* In2AsP (P3m1), (11-20) surface, 8.4 Å film: PBE0@PBE conduction band minimum below the vacuum level 3.46 eV
* Br1 F1 N2 Ti2, 2D sheet: DFT (PBEsol) calculated widest band gap in the vicinity of the Fermi level 0.562 eV, calculated E$_{LUMO}$ − E$_{HOMO}$ 0.562 eV
* GeBiSbTe4 (R3m), sheet, 2 layers: rev-vdW-DF2 (remark: doubtful) conduction band minimum below the vacuum level 4.43 eV
* Ti3Pb (P63/mmc), (0001) surface, 9.5 Å film: DFT (PBE) (remark: doubtful: it includes the strain energy of another functional's geometry) surface energy 1.29 J/m^2
* Cl1 F1 Li2(11-20) slab (P3m1), thickness t = 14.2 Å: RPBE calculated lowest direct bandgap 5.628 eV
* K2MgZnF6 (Fm-3m), Tl substituting for Mg, 25% Tl: DFT (r2SCAN) calculated widest band gap in the vicinity of the Fermi level 3.459 eV, calculated E$_{LUMO}$ − E$_{HOMO}$ 0.538 eV
* La1 Sb1 Te1(1 0 0) slab (P4/nmm), thickness t = 8.7 Å: MS2 (remark: doubtful: it includes the strain energy of another functional's geometry) surface energy 0.79 J/m^2
* Al2 B3 Ga1 N3 P3 (P-62m), Si-for-Al substitution (SiAl), sublattice concentration 1/6: PET-OMat-S+D3(BJ) (machine-learned potential) substitution energy E$_{sub}$ -0.44 eV
* Ru2CoNiAl4 (R-3m): SCAN density of states N(E) averaged over approximately E$_F$ ± 0.4 eV 0.210 states/eV per atom
* Au5 Ba1 (P6/mmm): DFT (PBEsol) (remark: doubtful) density of states N(E) averaged over approximately E$_F$ ± 0.4 eV 0.354 states/eV per atom
* epsilon-FeSi (P213), (001) surface, 6.6 Å film: DFT (r2SCAN) work function 4.37 eV
* Co3 Cu2 (C2/m): SevenNet-l3i5 (machine-learned potential) lowest ω$_{opt}$(Γ) (< 0 if imaginary) 158.2 cm⁻¹
* Bi2Sb2As2Se2Te7, P substituting for Se (6-fold site) in a sheet, 1 in 4: DFT (PBEsol) calculated widest band gap in the vicinity of the Fermi level 0.488 eV, calculated E$_{LUMO}$ − E$_{HOMO}$ 0.000 eV
* ScInN2 (R-3m), neutral N vacancy, 28-atom cell: DFT (LDA) (remark: doubtful) net magnetic moment of the simulation cell (spin only) 0.186 μ_B, largest local spin magnetic moment μ$_{spin}$ 0.021 μ_B
* C2 Si1 Ti1 (P3m1), As-for-C substitution (AsC) (next to 1 Si and 3 Ti), (0001) biaxial strain ε$_∥$ = -1.5% (ordered-cell indexing), 1 of 16 sublattice sites: DFT (LDA) (remark: doubtful) net magnetic moment of the simulation cell (spin only) 0.420 μ_B, largest local spin magnetic moment μ$_{spin}$ 0.042 μ_B
* C2 Nb1 Ta1(11-20) slab (P-6m2), thickness t = 3.7 Å: DFT (PBEsol) work function 4.00 eV
* titanium monosilicide(0 1 0) slab (Cmmm), thickness t = 16.5 Å: MACE-MPA-0 (machine-learned potential) surface energy 1.22 J/m^2
* Al3 Ga1 N6 Sc2 (Cm): DFT (PBEsol) static dielectric constant ε$_0$ 10.7
* CoPd (R-3m), (10-10) surface, 5.3 Å film: DFT (PBEsol) surface energy 2.07 J/m^2
* Li3 Na1 Nb4 O12 (C2): DFT (r2SCAN) (remark: doubtful: the cell and its end members may not have kept one structure) energy of mixing ΔE$_{mix}$ (reference states: LiNbO$_3$ and NaNbO$_3$, both in space group C2/c) -13.61 meV/atom
* rock-salt CdS (Fm-3m): DFT (PBEsol) unit-cell edge length a 5.391 Å, crystallographic density D$_x$ 6.125 g/cm^3, average nearest-neighbour interatomic distance 2.696 Å, minimum atomic pair distance r$_{min}$ 2.696 Å; vs experimental value: a = 5.464 Å (powder); CdS (P63mc): density 4.82 g/cm³ (300 K)
* Cu6 P5 Sr2 (Fmmm), Cl-for-P substitution (ClP) (site 3 of 3), sublattice concentration 1/10: PBE+D3 density of states N(E) averaged over approximately E$_F$ ± 0.4 eV 0.285 states/eV per atom
* BaMnGe (P4/nmm), (100) surface, 9.9 Å film: rev-vdW-DF2 calculated bandgap 0.00 eV
* barium zinc tungstate (Fm-3m), neutral Ba monovacancy (VBa), 40 atoms/cell: DFT (PBEsol) (remark: doubtful: the moment doesn't fit the electron count, so bands are partly filled on this k-mesh) net magnetic moment of the simulation cell (spin only) 1.462 μ_B, largest local spin magnetic moment μ$_{spin}$ 0.068 μ_B